First-principles data

Formula & Symmetry & System & Functional & Remark & Mean atomic volume [A^3/atom] & experimental value \\
\hline
ScIn2AlO6 & R3 & (0001) in-plane biaxial strain of +1.2% & MACE-MPA-0+D3(BJ) (machine-learned potential) & - & 11.6 & - \\
TiSnSe4 & P3m1 & at 1.5 GPa & DFT (LDA) & - & 21.8 & - \\
BaNi2AsSb & I4mm & +3% uniaxial deformation along [001] & DFT-PBEsol & - & 21.2 & - \\
Ga3Al3P5As & Pmm2 & +0.5% uniaxial deformation along [100] & DFT-PBE & - & 21.4 & - \\
Heusler AuCuZn2 & - & - & DFT-r2SCAN & - & 14.1 & volume = 14.26 Å³/atom (diffraction) \\
α-LiAlO2 & R-3m & - & PBE+D4 & - & 8.0 & LiAlO2 (P41212): volume = 10.52 Å³/atom (diffraction) \\
1T-PtSe2 & P-3m1 & (0001) in-plane biaxial strain of -0.75% & PBE+D3(BJ) & - & 19.7 & unstrained PtSe2 (P-3m1): volume = 20.18 Å³/atom (diffraction) \\
Ti4VCN4 & Immm & -1% biaxial strain in the (001) plane & DFT-PBEsol & - & 9.1 & - \\
Rb2NbPAs & Immm & - & SevenNet-0 (machine-learned potential) & - & 30.6 & - \\
ordered BaZr0.5Ti0.5O3 & Fm-3m & (110) in-plane biaxial strain of +0.8% & DFT-PBEsol & - & 13.7 & - \\
Ag5FBr4 & I4/mmm & under 1.5 GPa & DFT-r2SCAN & - & 23.0 & - \\
W6Ir5Pt & Pmm2 & - & PET-OMat-S (machine-learned potential) & - & 15.2 & - \\
CuAu-ordered InGaP2 & P-4m2 & - & PBEsol+D3 & - & 22.5 & - \\
GaB5N6 & P-62m & (11-20) in-plane biaxial strain of -0.8% & SevenNet-0+D3(BJ) (machine-learned potential) & doubtful: it relaxed to a cell whose proportions differ from the given one's by over 8% & 10.2 & - \\
c-Na3PS4 & - & +4.5% uniaxial deformation along [111] & DFT-PBEsol & - & 20.8 & unstrained Na3PS4 (P-421c): volume = 21.44 Å³/atom (300 K, diffraction) \\
SbO & Pm-3m & - & PET-OMat-S (machine-learned potential) & - & 17.0 & - \\
RbAu3Se2 & P-3m1 & +1.5% uniaxial strain along [0001] & WC & - & 28.1 & unstrained RbAu3Se2 (P-3m1): volume = 28.17 Å³/atom (diffraction) \\
CuInBi & I4mm & - & DFT (LDA) & - & 21.7 & - \\
pilsenite (Bi4Te3) & - & (0001) in-plane biaxial strain of +1.5% & GFN1-xTB (tight binding) & - & 31.7 & unstrained Bi4Te3 (R-3m): volume = 34.22 Å³/atom (diffraction) \\
Ti3C2Ge & P63/mmc & - & r2SCAN+D3(BJ) & - & 12.1 & - \\
CoNiSi4 & R-3m & (11-20) in-plane biaxial strain of -0.8% & GFN1-xTB (tight binding) & - & 14.1 & - \\
Pd3PtGe2Si2 & Pm & - & SevenNet-0 (machine-learned potential) & - & 15.9 & - \\
rock-salt TiC & Fm-3m & - & DFT-PBEsol & - & 9.9 & volume = 10.13 Å³/atom (diffraction) \\
1T-PdTe2 & - & under 1 GPa & DFT-PBEsol & - & 23.5 & PdTe2 (P-3m1) at ambient pressure: volume = 23.90 Å³/atom (113 K, diffraction) \\
TiPtSi & F222 & - & SevenNet-l3i5 (machine-learned potential) & - & 15.3 & - \\
wurtzite Si0.5Ge0.5 & - & - & DFT-PBE & - & 22.1 & - \\
Be2NiZnAl2 & Pm & at 8 GPa & DFT-PBE & - & 12.3 & - \\
tetragonal BaTiO3 & P4mm & +1.2% uniaxial deformation along [001] & rigid-ion Morse (force field) & doubtful & 12.9 & unstrained BaTiO3 (P4mm): volume = 12.81 Å³/atom (298 K, diffraction) \\
chalcopyrite MgSiN2 & I-42d & -3.6% biaxial strain in the (001) plane & r2SCAN+D4 & - & 10.2 & - \\
HfSeO5 & Pnma & - & DFT-PBE & - & 17.7 & - \\
Fe3GaO6 & R3 & (0001) in-plane biaxial strain of -1% & MACE-MPA-0 (machine-learned potential) & - & 10.5 & - \\
SnGeO4 & P2/c & -1.2% biaxial strain in the (100) plane & rigid-ion Morse (force field) & - & 10.4 & - \\